Computed values

| compound | symmetry | case | lab value | method | remark | result |
|---|---|---|---|---|---|---|
| RuNiSi2 | P4/mmm | at a pressure of 6 GPa | - | PBE | - | mean density of states in a window of roughly ±0.2 eV centred on EF 0.343 states/eV per atom; mean Fermi velocity ⟨vF⟩ 4.744 10⁵ m/s |
| titanium disilicide | Fm-3m | - | - | r2SCAN | - | mean density of states in a window of roughly ±0.2 eV centred on EF 0.699 states/eV per atom; mean Fermi velocity ⟨vF⟩ 5.351 10⁵ m/s; near-EF spin polarization 31.46 %; maximum site-projected spin moment 0.525 Bohr magnetons |
| MnFe3 | P4/mmm | biaxially strained by +1% in the (100) plane | - | PET-OMat-S (machine-learned potential) | - | strain energy 1.508 meV per atom; ⟨σ∥⟩ (tension positive) 2.141 GPa |
| GaB3N2As2 | Pmm2 | - | - | r2SCAN | - | computed energy gap 0.4 eV |
| TiTaO4 | Cmmm | at the lattice parameters of TiVO4 | - | r2SCAN | - | mean density of states in a window of roughly ±0.2 eV centred on EF 0.494 states/eV per atom |
| MnFePtNi | Pmmm | - | - | LDA | doubtful: it includes the strain energy of another functional's geometry | formation energy -0.1 eV/atom |
| GeSi3O8 | Cmmm | - | - | PBE | - | mh* (harmonic average over directions) 1.259 mₑ |
| Sn2BiTaO6 | Pmm2 | - | - | PBE | doubtful | mh* (harmonic average over directions) 0.831 mₑ |
| ScSbSe2Te | R3m | - | - | SevenNet-0+D3(BJ) (machine-learned potential) | without LO-TO splitting | highest Γ-point phonon frequency 237 cm^-1 |
| GaB5N5P | P3m1 | biaxially strained by -2.4% in the (0001) plane | - | PBE | - | strain energy 17.07 meV per atom; ⟨σ∥⟩ (tension positive) -14.17 GPa |
| CuSn2SbF8 | P4mm | - | - | PBE | - | electron band mass 1.89 mₑ |
| Sr2GaSbO6 | P4/mmm | - | Sr2GaSbO6 (B-site ordered tetragonal double perovskite, I4/m): band gap 3.83 eV (powder, 300 K, diffuse reflectance) | HSE06 | - | computed energy gap 1.8 eV |
| Rb4VS4 | P-43m | biaxially strained by -1% in the (110) plane | - | PBE | - | magnetic moment per atom 0.1 μB/atom |
| TaNbRu5Co | Immm | +1.5% uniaxial strain along [100] | - | PBE | - | longest Ta bond length in the first coordination shell 2.771 angstrom; mean transverse strain ε_trans -0.426 % |
| Ba2Mn2NiF10 | C2/m | - | - | PBE+U | - | lattice parameter a 19.18 angstrom; b-axis lattice constant 6.298 angstrom; cell parameter along the c axis 7.857 angstrom; angle between the a and c axes of the conventional cell 111.6 ° |
| Ba2PbZr3O9 | P4/mmm | - | - | PBEsol | doubtful | mh* (harmonic average over directions) 1.626 mₑ |